Computed values

| Crystal | Symmetry | System | Functional | Remark | Result | observed |
|---|---|---|---|---|---|---|
| ordered Sn0.25Si0.75 | P-4m2 | - | optB88-vdW | - | volume 24 Å³/atom | - |
| β-brass (CuZn) | Pm-3m | +2% biaxial strain parallel to (111) | PBEsol | - | volume 13 Å³/atom | unstrained CuZn (Pm-3m): volume 12.77 Å³/atom (diffraction) |
| silver subfluoride (Ag2F) | - | -1% uniaxial deformation along [1-100] | PBEsol | - | mean transverse strain 0.351 % | - |
| YMg2B6 | R-3m | - | LDA | - | density of states within about 0.4 eV of the Fermi level 0.225 states/eV per atom | - |
| AlB2N2P | I-4m2 | -3.6% [100] uniaxial strain, lateral dimensions fixed | PBEsol | - | hole mass (harmonic mean over directions) 0.311 m_e; energy relative to the unstrained cell 19.06 meV/atom; uniaxial stress, positive in tension -18.74 GPa | - |
| GaBP2 | P3m1 | - | PBEsol+D3(BJ) | - | volume 15 Å³/atom | - |
| tetragonal rutile SnO2 | - | -3% biaxial strain parallel to (001) | PBE | - | energy relative to the unstrained cell 20.60 meV/atom; mean in-plane stress, positive in tension -8.715 GPa | - |
| cuprite Cu2O | - | +1.5% biaxial strain parallel to (001) | rigid-ion Morse (force field) | - | energy relative to the unstrained cell -0.478 meV/atom; mean in-plane stress, positive in tension -0.406 GPa | - |
| CrB-type NbB | - | - | PBE | - | volume 11 Å³/atom | volume 11.39 Å³/atom (diffraction) |
| ordered Zr0.5Ti0.5O2 | I41/amd | - | PBEsol | - | bulk modulus 200 GPa | Zr0.5Ti0.5O2 (columbite-type (alpha-PbO2), disordered cations, Pbcn): bulk modulus 144 GPa (ceramic, 300 K, high-pressure x-ray diffraction) |
| NiCuSn2 | P-3m1 | - | MACE-MPA-0 (machine-learned potential) | - | energy of formation -0.1 eV/atom | - |
| Sr3NSb | Pm-3m | same cell size and shape as Ca3NSb | PET-OMAD-S (machine-learned potential) | without LO-TO splitting | top optical phonon 332 cm-1 | - |
| HfNiGe | F-43m | - | PET-OMat-S (machine-learned potential) | - | lowest optical phonon at the zone centre (negative if imaginary) 191.4 cm⁻¹ | - |
| YAlN2 | P4/nmm | - | MACE-MPA-0 (machine-learned potential) | - | energy of formation -1.3 eV/atom | - |
| zinc-blende ZnS | F-43m | -3% biaxial strain in the (001) plane, other dimensions held | PBEsol | - | mean distance to the nearest neighbour 2.271 Å; shortest distance from Zn to its first shell of neighbours 2.271 Å; longest distance from Zn to its first shell of neighbours 2.271 Å | - |
| TiWC | P3m1 | - | PBE | - | volume 13 Å³/atom | - |
| MgO | Fm-3m | +1% biaxial strain parallel to (110) | PBE+D3 | doubtful | volume 9 Å³/atom | unstrained MgO (Fm-3m): volume 9.34 Å³/atom (296 K, diffraction) |
| CaGa2 | R-3m | - | rev-vdW-DF2 | - | density of states within about 0.2 eV of the Fermi level 0.484 states/eV per atom; mean Fermi velocity 6.892 10⁵ m/s | - |
| HfRuPtSi2 | I-4m2 | - | r2SCAN | - | energy of formation -0.8 eV/atom | - |
| W2RuPt | Pmm2 | - | PET-OMAD-S (machine-learned potential) | - | bulk modulus 304 GPa | - |
| TiInN2 | P4/nmm | 2/2 superlattice | PBE | - | volume 12 Å³/atom | - |
| galena (PbS) | Fm-3m | +1.2% biaxial strain in the (001) plane | PBEsol | - | volume 26 Å³/atom | unstrained PbS (Fm-3m): volume 25.86 Å³/atom (120 K, diffraction) |
| HfRu3 | Pm-3m | - | LAK | - | volume 16 Å³/atom | - |
| LiF | Fm-3m | +2% biaxial strain in the (111) plane | PBEsol0 | - | calculated smallest direct gap 11.71 eV | unstrained LiF (Fm-3m): band gap 14.2 eV (single crystal, direct) |